DFT results

| Crystal | Space group | System | measured | Functional | Remark | Result |
|---|---|---|---|---|---|---|
| Cd5Mg2STe6 | #8 | neutral S self-interstitial, 28 atoms per supercell | - | HSE06 | - | calculated largest gap near E_F 2.050 eV; calculated energy gap between occupied and unoccupied states 2.050 eV |
| Mo3S3Se2Te | #1 | neutral S vacancy defect (site 2 of 3), 36 atoms per supercell | - | r2SCAN+D3(BJ) | - | calculated largest gap near E_F 0.525 eV; calculated energy gap between occupied and unoccupied states 0.525 eV |
| V2HfSrO8 | #2 | neutral O vacancy defect (site 2 of 3), 36 atoms per supercell | - | DD-PBE0 | - | calculated largest gap near E_F 3.693 eV; calculated energy gap between occupied and unoccupied states 3.693 eV; net spin magnetic moment per cell 2 μ_B; largest local magnetic moment (spin contribution) 1.337 μ_B |
| InSc2Y3N6 | #10 | neutral In-on-Sc antisite defect, 24 atoms per supercell | - | sX-LDA | - | calculated largest gap near E_F 1.542 eV; calculated energy gap between occupied and unoccupied states 1.542 eV |
| TiZr2Hf2S10 | #8 | neutral Ti-on-Zr antisite defect (site 2 of 2), 30 atoms per supercell | - | M06-2X | - | calculated largest gap near E_F 3.819 eV; calculated energy gap between occupied and unoccupied states 3.819 eV |
| Ba4PI5 | #2 | Cl-on-I substitution (site 3 of 3), 1 out of 15 | - | PBEsol | - | calculated largest gap near E_F 1.629 eV; calculated energy gap between occupied and unoccupied states 1.629 eV |
| fergusonite NbYO4 | - | C-on-O substitution (4-fold site), 1 out of 16 | undoped NbYO4 (monoclinic fergusonite, C2/c): band gap = 4.55 eV (powder, UV-vis diffuse reflectance) | r2SCAN0 | - | calculated largest gap near E_F 3.392 eV; calculated energy gap between occupied and unoccupied states 3.392 eV; net spin magnetic moment per cell 2 μ_B; largest local magnetic moment (spin contribution) 1.112 μ_B |
| orthorhombic Ta3N5 | - | - | - | HSE06 | - | calculated largest gap near E_F 2.265 eV; calculated energy gap between occupied and unoccupied states 2.265 eV |
| AgKSiF6 | #149 | Ca-on-Ag substitution, 1 out of 6 | - | PBEsol | - | calculated largest gap near E_F 3.010 eV; calculated energy gap between occupied and unoccupied states 0.000 eV |
| wolframite-type TaScO4 | - | - | - | HSE06 | - | calculated largest gap near E_F 5.800 eV; calculated energy gap between occupied and unoccupied states 5.800 eV |
| vacancy-ordered double perovskite SnRb2Cl6 | #225 | - | optical gap = 4.42 eV (powder, diffuse reflectance) | HSE06@PBE | - | calculated largest gap near E_F 3.851 eV; calculated energy gap between occupied and unoccupied states 3.851 eV |
| AlGaCu2Se4 | #121 | Sn-on-Al substitution, 1 out of 5 | undoped CuAl0.5Ga0.5Se2 (alloy): band gap = 2.21 eV (single crystal, 10 K, from A exciton series, wavelength-modulated reflectivity) | optB86b-vdW | doubtful: the moment doesn't fit the electron count, so bands are partly filled on this k-mesh | calculated largest gap near E_F 0.331 eV; calculated energy gap between occupied and unoccupied states 0.000 eV |
| AlInMg3N4 | #9 | neutral N vacancy defect (next to 1 Al, 1 In and 4 Mg), 36 atoms per supercell | - | r2SCAN | - | calculated largest gap near E_F 2.082 eV; calculated energy gap between occupied and unoccupied states 0.000 eV |
| Zn2HgSeTe2 | #6 | neutral Te vacancy defect (site 2 of 4), 24 atoms per supercell | - | HSE06 | - | calculated largest gap near E_F 1.330 eV; calculated energy gap between occupied and unoccupied states 1.330 eV |
| cinnabar HgTe | - | Mg-on-Hg substitution, 16.7% Mg substitution | undoped HgTe (phase not stated): band gap = 0.0 eV (zero-gap material) | r2SCAN+SOC | - | calculated largest gap near E_F 0.952 eV; calculated energy gap between occupied and unoccupied states 0.952 eV |
| ZrAg2Cs2S3Se | #1 | neutral Ag vacancy defect (site 1 of 2), 36 atoms per supercell | - | r2SCAN | - | calculated largest gap near E_F 2.586 eV; calculated energy gap between occupied and unoccupied states 0.000 eV |
| In2YKCl6 | #146 | Tl-on-In substitution (site 2 of 2), 1 out of 6 | - | PBEsol | - | calculated largest gap near E_F 3.599 eV; calculated energy gap between occupied and unoccupied states 3.599 eV |
| Mg2WO5 | Cmcm | - | - | LDA | - | calculated largest gap near E_F 2.506 eV; calculated energy gap between occupied and unoccupied states 2.506 eV |
| Zn6CdMgSe8 | #115 | neutral Zn vacancy defect (site 1 of 2), 32 atoms per supercell | - | HSE06 | doubtful: a hybrid seldom loses a moment, so this one has probably kept a false state from its start | calculated largest gap near E_F 2.256 eV; calculated energy gap between occupied and unoccupied states 0.000 eV; net spin magnetic moment per cell 0.059 μ_B; largest local magnetic moment (spin contribution) 0.021 μ_B |
| α-cristobalite GeO2 | - | Li-on-Ge substitution, 1 out of 8 | undoped GeO2 (rutile, P42/mnm): band gap = 4.68 eV (10 K, optical absorption) | HSE06 | - | calculated largest gap near E_F 3.237 eV; calculated energy gap between occupied and unoccupied states 0.397 eV; net spin magnetic moment per cell 1 μ_B; largest local magnetic moment (spin contribution) 0.414 μ_B |
| Ti2Si5C7 | #160 | - | - | DSH | - | calculated largest gap near E_F 1.789 eV; calculated energy gap between occupied and unoccupied states 1.789 eV |
| AlHg2CuS4 | #82 | Au-on-Hg substitution (site 2 of 2), 1 out of 10 | - | HSE06 | - | calculated largest gap near E_F 0.792 eV; calculated energy gap between occupied and unoccupied states 0.344 eV; net spin magnetic moment per cell 1 μ_B; largest local magnetic moment (spin contribution) 0.233 μ_B |
| H2Ti6O13 | C2/m | neutral O vacancy (site 6 of 7), 42-atom cell | - | r2SCAN | - | calculated largest gap near E_F 2.292 eV; calculated energy gap between occupied and unoccupied states 0.952 eV |
| Pt2SSe3 | - | sheet | - | GFN1-xTB (tight binding) | - | calculated largest gap near E_F 1.069 eV; calculated energy gap between occupied and unoccupied states 1.069 eV |